Computed values

- Y5Ru4Ni in P4/mmm, tetragonal: MACE-MPA-0 (machine-learned potential) V/N 19.9 Å^3/atom
- Y5SiSe4 in I4/m, tetragonal: r²SCAN V/N 24.3 Å^3/atom
- ScAsS4 in I-4, tetragonal: HSE V/N 27.3 Å^3/atom
- PdPt2Si2 in P4/mbm, tetragonal: r²SCAN V/N 14.4 Å^3/atom
- MnPtPdNi5 in P4/mmm: GGA-PBEsol V/N 11.8 Å^3/atom
- SnSSe in Pmc21, orthorhombic: rev-vdW-DF2 V/N 24.7 Å^3/atom
- Cs2CaZn2S4 in C2/m, monoclinic: r2SCAN+SOC V/N 26.7 Å^3/atom
- D022 TaAl3 in I4/mmm, tetragonal: r²SCAN V/N 15.6 Å^3/atom [observed: volume = 15.75 Å³/atom (293 K, diffraction)]
- double perovskite La2ZnRhO6: PET-OMat-S (machine-learned potential) V/N 12.8 Å^3/atom [observed: volume = 12.50 Å³/atom (diffraction)]
- Ir2InO6 in P-31m, trigonal: GGA-PBEsol (remark: doubtful) V/N 11.6 Å^3/atom
- Rb2Na2Mg3CdBi4 in Fmm2: GGA-PBEsol V/N 32.9 Å^3/atom
- α-GaBr2 in Pnna, orthorhombic: GGA-PBEsol V/N 30.4 Å^3/atom